First-principles data

TaVC2 (P-3m1) was studied in PBEsol+SOC, where its mean density of states in a window of roughly ±0.2 eV centred on E_F equals 0.563 states/eV per atom and its mean carrier speed at the Fermi energy equals 3.352 10⁵ m/s. ordered MoGe0.5Si0.5 (Fm-3m, #225) was studied in LDA, where its cell volume per atom equals 14.0 Å^3/atom. AuIn2 (Fm-3m) was studied in r2SCAN, where its EPC constant λ equals 0.406 and its mean free path of electrons at room temperature equals 15.28 nm. Within PET-OMat-S (machine-learned potential), L10 NiCu (P4/mmm) is found to have a cell volume per atom of 11.2 Å^3/atom. Within PBEsol, rock-salt BaS (Fm-3m) is found to have a G_Hill of 26.08 GPa, a VRH-averaged elastic modulus E of 65.97 GPa, an elastic constant C11 of 104.8 GPa, an elastic constant C12 of 17.60 GPa, an elastic constant C44 of 18.24 GPa and a Poisson's ratio ν_H in the Hill approximation of 0.265. antiperovskite Sr3NSb (Pm-3m, #221) was studied in PBEsol on HSE06 bands with spin–orbit coupling, where its directionally averaged electron mobility at room temperature equals 142.4 cm²/Vs and its μ_p at room temperature (isotropic average) equals 148.3 cm²/Vs. antifluorite Rb2Se (Fm-3m, #225) ((001) biaxial strain, ε = +0.75%) was studied in MS2, where its E_strained − E_unstrained equals 0.246 meV/atom and its mean in-plane stress σ_∥ (positive = tensile) equals 0.212 GPa. rock-salt PbTe (Fm-3m) (+1.5% biaxial strain in the (001) plane) was studied in PBE0, where its calculated E_g (direct) equals 1.653 eV. Experiment gives unstrained PbTe (rocksalt, Fm-3m) a smallest direct gap of 0.32 eV (300 K). Within PBEsol, wurtzite BP (P63mc, #186) (uniaxial strain ε = +2% along [0001]) is found to have an average strain perpendicular to the loading direction of -0.109 %. GeSiC2 (P-4m2) (-1% biaxial strain in the (100) plane) was studied in PET-OMat-S+D3(BJ) (machine-learned potential), where its cell volume per atom equals 10.9 Å^3/atom. Within MACE-MPA-0 (machine-learned potential), WTaGe2Si2 (P4mm, #99) is found to have a cell volume per atom of 14.9 Å^3/atom. MgZnO2 (P4/mmm) (+2.4% biaxial strain in the (001) plane) was studied in MS2, where its calculated E_g (direct) equals 2.828 eV. Experimentally, MgZnO2 (alloy, P63mc) has a band gap of 4.5 eV (film).